Calculated properties

PBEsol predicts that Ti2WMoSi4 (Pmm2) has a volume of 14.3 Å³ per atom. GFN1-xTB (tight binding) predicts that NbWS2Se2 (Pm) (superlattice period 1 + 1) has a volume of 17.2 Å³ per atom. PET-OMAD-S+D3(BJ) (machine-learned potential) gives WMoS4 (P-6m2) a volume of 16.4 Å³ per atom. MACE-MPA-0 (machine-learned potential) gives BaMg2Bi2 (P-3m1) a volume of 34.6 Å³ per atom. Measurements on BaMg2Bi2 (P-3m1) find a volume of 33.63 Å³/atom (diffraction). PET-OMAD-S (machine-learned potential) gives NaLiAs2Se4 (Cm) (superlattice period 1 + 1) a volume of 22.4 Å³ per atom. MS2 predicts that tungsten has a volume of 15.6 Å³ per atom. In the lab, W (Im-3m) shows a volume of 15.85 Å³/atom (diffraction). r2SCAN predicts that Ba2AgAuBi2 (P-6m2) (superlattice period 1 + 1) has a volume of 33.3 Å³ per atom. MACE-MPA-0 (machine-learned potential) predicts that Ga6As4BiSb (P-4m2) (superlattice period 1 + 1) has a volume of 26.1 Å³ per atom. PET-OMAD-S (machine-learned potential) predicts that SnMgSi2N4 (Cm) has a volume of 12.0 Å³ per atom. PET-OMAD-S (machine-learned potential) predicts that ZrTiNbN3 (P3m1) has a volume of 10.5 Å³ per atom. PBE predicts that Au2CuPdIn3Sn (Pm) (superlattice period 2 + 2) has a volume of 20.6 Å³ per atom. PBEsol predicts that Mg3Sb2As2P2 (Cmm2) (1 + 1 superlattice) has a volume of 26.5 Å³ per atom. rev-vdW-DF2 predicts that WMoSe2TeS (P3m1) (1 + 1 superlattice) has a volume of 21.0 Å³ per atom. PET-MAD-S 1.6+D3(BJ) (machine-learned potential) predicts that AlAsS2Se2 (P-4) has a volume of 26.8 Å³ per atom. SevenNet-l3i5 (machine-learned potential) gives Pb2HfZrO6 (P4mm) (1 + 1 superlattice) a volume of 14.9 Å³ per atom. rigid-ion Morse (force field) predicts that cubic barium titanate has a volume of 12.8 Å³ per atom. When BaTiO3 (Pm-3m) is measured, the volume is 12.86 Å³/atom (diffraction). PBE gives tungsten digermanide (I4/mmm) a volume of 15.4 Å³ per atom. PET-MAD-S 1.6 (machine-learned potential) predicts that Cd4AsPCl2 (Pm) (superlattice period 1 + 1) has a volume of 28.5 Å³ per atom. PET-OMat-S (machine-learned potential) predicts that ZrNbCN (Pmm2) (superlattice period 4 + 4) has a volume of 11.9 Å³ per atom. PET-OMat-S (machine-learned potential) gives NaLiBi2Te4 (Pmma) (superlattice period 2 + 2) a volume of 32.0 Å³ per atom. PET-OMat-S (machine-learned potential) gives Ni2Cu2AlIn (P3m1) (2 + 2 superlattice) a volume of 13.9 Å³ per atom. MACE-MPA-0 (machine-learned potential) predicts that theta-tantalum nitride (P-6m2) has a volume of 10.9 Å³ per atom. In the lab, it shows a volume of 10.78 Å³/atom (diffraction). PBEsol predicts that Ni2SeS (R3m) (superlattice period 1 + 1) has a volume of 14.2 Å³ per atom. LDA gives Sn2SeS (P21/c) (2 + 2 superlattice) a volume of 24.6 Å³ per atom. PET-OMAD-S (machine-learned potential) gives Pb4GeCSn2 (P-4m2) (superlattice period 1 + 1) a volume of 30.9 Å³ per atom. PBEsol predicts that Ti2AlN MAX phase has a volume of 12.9 Å³ per atom. PBEsol predicts that wurtzite magnesium selenide (P63mc) has a volume of 26.1 Å³ per atom. PBEsol predicts that SnSi3 (P3m1) has a volume of 23.3 Å³ per atom. PBE gives Co4NiCu3 (P2) a volume of 11.3 Å³ per atom. PBEsol predicts that Ba4BiSb (I4mm) (superlattice period 1 + 1) has a volume of 41.9 Å³ per atom. PBE gives BaSrMoWO6 (P4mm) (superlattice period 1 + 1) a volume of 13.2 Å³ per atom. PBEsol predicts that InGaPAs (P3m1) has a volume of 24.0 Å³ per atom.